First-principles data

Compound & Symmetry & Case & measured & Method & Remark & Result \\
\hline
Ni8Ga & I4/mmm & - & - & DFT (PBEsol) & - & isotropic aggregate V$_{S}$ 3.187 km/s; Debye temperature from elastic constants 482.8 K \\
IrNi$_{5}$ & P$\bar{6}$2m, hexagonal & ε$_{biax}$ = -0.75% in the (0001) plane & - & r2SCAN meta-GGA & - & theoretical band-gap energy 0.00 eV \\
triclinic copper tungstate & P$\bar{1}$, triclinic & uniaxially strained by +1% along [001] & unstrained CuWO4 (P-1): volume 11.02 Å³/atom (diffraction) & SOGGA & - & mean atomic volume 11.0 A^3/atom \\
LaPd$_{2}$GeSb & P4/nmm, tetragonal & - & - & WC & - & theoretical band-gap energy 0.00 eV \\
BaLaMn2S5 & P4/mmm & at 4 GPa & - & PET-OMat-S (machine-learned potential) & - & mean atomic volume 21.3 A^3/atom \\
rock-salt TaC & Fm-3m & - & - & DFT (PBEsol) & without LO-TO splitting & highest optical phonon frequency at Γ 561 cm-1 \\
delafossite AgScO2 & R-3m & - & - & HSE06 hybrid DFT & - & theoretical minimum direct band gap 4.164 eV; m$_{h}$* (harmonic average over directions) 0.716 mₑ; Hill shear modulus 41.79 GPa; modulus of elasticity (Hill average) 113.5 GPa; C$_{11}$ 217.4 GPa; C$_{12}$ 66.71 GPa \\
TaMo$_{3}$ & Immm, orthorhombic & - & - & RPA@r2SCAN & - & enthalpy of formation -0.12 eV/atom \\
MgCdAgInS$_{4}$ & Cm, monoclinic & +5.4% shear deformation between [001] and [010] & - & HSE06 hybrid DFT & - & E$_{onset}$ (α = 10 μm⁻¹) 3.830 eV; power reflection coefficient at 589 nm 17.05 %; refractive index at 589 nm 2.398; Im(ñ) at 589 nm 0.132; refractive index at 193 nm 2.495; Im(ñ) at 193 nm 1.341 \\
ordered Sr$_{5}$N$_{2}$Se$_{0.5}$S$_{1.5}$ & P1, triclinic & ε$_{biax}$ = -2% in the (010) plane & - & HSE03 & - & theoretical minimum direct band gap 1.595 eV; m$_{h}$* (harmonic average over directions) 1.781 mₑ; E$_{strained}$ − E$_{unstrained}$ 6.996 meV/atom; direction-averaged in-plane stress σ$_{ip}$ (positive for tension) -2.259 GPa \\
In$_{4}$Al$_{2}$N$_{5}$As & P3m1, trigonal & lattice fixed to that of In$_{4}$Ga$_{2}$N$_{5}$As & - & HSE06 hybrid DFT & - & theoretical band-gap energy 0.00 eV \\
HfTa$_{3}$CN$_{2}$ & Imm2, orthorhombic & - & - & DFT (PBEsol) & - & DOS within ~0.2 eV of E$_{F}$ 0.412 states/eV per atom \\
ordered NaGaSe$_{0.5}$Te$_{1.5}$ & Fmm2, orthorhombic & - & - & DFT (PBEsol) & - & enthalpy of formation -0.63 eV/atom \\
HfSnS$_{2}$Se$_{2}$ & Cm, monoclinic & - & - & rVV10 & - & bulk modulus 31 GPa \\
ScZrNO$_{2}$ & Imma, orthorhombic & - & - & HSE06 hybrid DFT & - & theoretical band-gap energy 1.29 eV \\
Ga$_{2}$NP & Pmn2$_{1}$, orthorhombic & - & - & r2SCAN meta-GGA & - & mean atomic volume 15.4 A^3/atom \\
TlFeH$_{6}$ & R$\bar{3}$, rhombohedral & - & - & r2SCAN meta-GGA & not the ground state & mass per unit volume 5.770 g/cm^3; average nearest-neighbour interatomic distance 1.660 Å; cell parameter a 4.692 Å; lattice parameter c 12.06 Å; average nearest-neighbor distance at the 2-coordinate H site 1.823 Å \\
indium antimonide & P$\bar{6}$m2, hexagonal & - & InSb (sphalerite, F-43m): band gap 0.18 eV (at Γ) & HISS+SOC & - & theoretical band-gap energy 0.00 eV \\
Ti2CoAl5 & P4/mmm & - & - & r2SCAN meta-GGA & - & DOS within ~0.2 eV of E$_{F}$ 0.460 states/eV per atom; DOS spin polarization near E$_{F}$ -29.82 %; maximum local spin moment 1.439 μ_B \\
ordered Sn$_{0.5}$Si$_{0.5}$O$_{2}$ & Pmmm, orthorhombic & - & - & DFT (PBEsol) & - & lowest q = 0 optical phonon frequency ν$_{opt}$ (minus sign if imaginary) -191.8 cm-1; direction-averaged optical dielectric constant 4.084; directionally averaged long-wavelength refractive index 2.021 \\
Hf$_{5}$Cd$_{4}$Al & P4/mmm, tetragonal & ε$_{biax}$ = +1% in the (001) plane & - & HISS & doubtful & E$_{strained}$ − E$_{unstrained}$ 0.897 meV/atom \\
Mo$_{4}$GaSiC$_{2}$ & P$\bar{6}$m2, hexagonal & - & - & r2SCAN meta-GGA & - & theoretical band-gap energy 0.00 eV \\
TiMnIrRu & P$\bar{4}$3m, cubic & - & - & HSE06 hybrid DFT & doubtful: it includes the strain energy of another functional's geometry & energy difference ΔE with respect to the F$\bar{4}$3m ordered configuration -18.78 meV/atom \\
Cr2SbTe6 & P-31m & - & - & PBEsol+SOC & - & DOS within ~0.2 eV of E$_{F}$ 0.451 states/eV per atom; maximum local spin moment 2.641 μ_B; magnitude of the largest atomic orbital magnetic moment 0.018 μ_B \\